{"compound": "FeGeO3 clinopyroxene", "space_group": "C2/c", "method": "r2SCAN meta-GGA", "volume [Å^3/atom]": 11.3, "experimental value": "volume = 11.41 Å³/atom (diffraction)"}
{"compound": "BeSc(OH)5", "space_group": "Cc", "method": "DD-r²SCANH", "calculated E_gap [eV]": 8.73}